Simulation summary

Ca₂Ru₁.₅Sb₀.₅O₇ (Fd3̄m), random alloy | r2SCAN | formation energy: -2.1 eV/atom
Tl₂TeF (C2/m) | r2SCAN+rVV10 | formation energy: -1.0 eV/atom
BiCoO(AsO₄) (P1̄) | r2SCAN+U | formation energy: -1.5 eV/atom
monoclinic Bi₂Te₂O₅(TeO₃)₂ | r2SCAN | formation energy: -1.2 eV/atom
SrAu₂(SO₄)₄ (C2/c) | r2SCAN | formation energy: -1.4 eV/atom
lanthanum copper oxide La₂Cu₂O₅ (C2/c) | r2SCAN | formation energy: -2.4 eV/atom
CaNi4O8 (R-3m) | r2SCAN+U | formation energy: -1.3 eV/atom
AgInₓGa₁₋ₓTe₂ (x = 0.1) (I4̄2d), random alloy | r2SCAN+rVV10 | formation energy: -0.3 eV/atom
CdSe₁₋ₓTeₓ (x = 0.1) (P6₃mc), random alloy | r2SCAN+rVV10 | formation energy: -0.7 eV/atom
Cu3As0.5Sb0.5Se4 (I-42m), random alloy | r2SCAN | formation energy: -0.2 eV/atom
(LaₓLu₁₋ₓ)₂O₃ (x = 0.75) (Ia3̄), random alloy | r2SCAN | formation energy: -3.7 eV/atom
Sc₂Te₂.₆₈₈Se₀.₃₁₂ (Fddd), random alloy | r2SCAN+rVV10 | formation energy: -1.5 eV/atom
BiFe0.5Al0.5O3 (R3c), random alloy | r2SCAN+U | formation energy: -1.9 eV/atom
β-silicon carbide | r2SCAN | formation energy: -0.3 eV/atom; vs measured: formation enthalpy -65.3 kJ/mol (cubic, beta, 298.15 K)
stannous tungstate (Pnna) | r2SCAN | formation energy: -2.0 eV/atom; vs measured: SnWO4 (phase not stated): formation enthalpy -1163 kJ/mol (298 K)
vanadium monosulfide (Cmcm) | r2SCAN | formation energy: -1.3 eV/atom; vs measured: VS (B8, P63/mmc): formation enthalpy -188 kJ/mol, or -0.974 eV/atom (298 K)
(GdₓBi₁₋ₓ)₂Sn₂O₇ (x = 0.875) (Fd3̄m), random alloy | r2SCAN | formation energy: -2.7 eV/atom
PtₓNb₁₋ₓSe₂ (x = 0.619) (P3̄m1), random alloy | r2SCAN+rVV10 | formation energy: -0.6 eV/atom
barium zirconium titanium oxide Ba₈ZrTi₇O₂₄ (I4mm) | r2SCAN | formation energy: -3.4 eV/atom
Nb0.75Ta0.25FeP (Pnma), random alloy | r2SCAN | formation energy: -0.8 eV/atom
YUSe4 (C2/m) | r2SCAN+rVV10 | formation energy: -1.6 eV/atom
Ca4Ti4O11 (P1) | r2SCAN | formation energy: -3.3 eV/atom
CaGeO3 perovskite (Pnma) | r2SCAN | formation energy: -2.5 eV/atom; vs measured: CaGeO3 (P-1): formation enthalpy -1280 kJ/mol (298 K, thermochemical tables)
CrₓMn₁₋ₓAu₄ (x = 0.75) (I4/m), random alloy | r2SCAN | formation energy: -0.1 eV/atom
Ti0.367Zr0.633S3 (P21/m), random alloy | r2SCAN+rVV10 | formation energy: -1.3 eV/atom
PaOIBr (R3m) | r2SCAN+rVV10 | formation energy: -2.4 eV/atom
Cu₂CdSnTe₃S (I4̄2m), random alloy | r2SCAN+rVV10 | formation energy: -0.3 eV/atom
GaPoBr (P2₁/c) | r2SCAN+rVV10 | formation energy: -0.6 eV/atom
sulfuric anhydride (P2₁/c) | r2SCAN+rVV10 | formation energy: -1.2 eV/atom; vs measured: formation enthalpy -454.5 kJ/mol (β, 298 K)
Cu0.875Ag0.125AlTe2 (I-42d), random alloy | r2SCAN+rVV10 | formation energy: -0.4 eV/atom
Pd0.254Ag0.746 (Fm-3m), random alloy | r2SCAN | formation energy: -0.1 eV/atom
calcium zirconium oxide Ca₂ZrO₄ (Pbam) | r2SCAN | formation energy: -3.5 eV/atom